DFT results

Q: What does r2SCAN give for an As substitutional on N in SrNbNO₂ (space group Ima2, #46) (1 of 6 replaced)?
A: The computed largest eigenvalue gap in the neighborhood of the Fermi level is 0.850 eV and the computed electronic gap between occupied and empty levels is 0.850 eV.
Experiment gives undoped SrNbNO2 (alloy, I4/mcm) a band gap of 1.9 eV (optical absorption edge).

Q: What does r2SCAN give for Sr₈Sn₆SiGe (space group Fmm2, #42)?
A: The E_form is -0.7 eV/atom.

Task: estimate the HSE06 result for a Mg substitutional on Ti in ZrTiTe₄ (space group P2/m, #10) (1 of 4 replaced).
Answer: DOS near EF (about ±0.4 eV) 0.234 states/eV per atom

Task: estimate the DSH result for TiSn₃S₈ (space group P3̄m1, #164).
Answer: computed largest eigenvalue gap in the neighborhood of the Fermi level 1.666 eV and computed electronic gap between occupied and empty levels 1.666 eV

Q: What does PBEsol give for Ti₃Mo₂Zn (space group P4/mmm, #123)?
A: The computed band gap Eg is 0.0 eV.

Task: estimate the PBEsol result for the (010) face of MgHgS₂ (space group Cm, #8) (film thickness 7.6 Å).
Answer: surface energy 0.4 J/m2

Task: estimate the r2SCAN+rVV10 result for a Cr substitutional on Li in LiLa₂FeO₆ (space group R3̄, #148) (1 of 4 replaced) (remark: not the ground state).
Answer: M_tot per cell 17 μB and max. atomic spin moment ms 3.152 μB

Q: What does optB88-vdW give for neutral O at an interstitial site in Cd₅S₂Se₃ (space group C2, #5) (40-atom simulation cell, with respect to the elemental phases) (remark: doubtful: it includes the strain energy of another functional's geometry)?
A: The defect formation enthalpy ΔHf is -0.1 eV.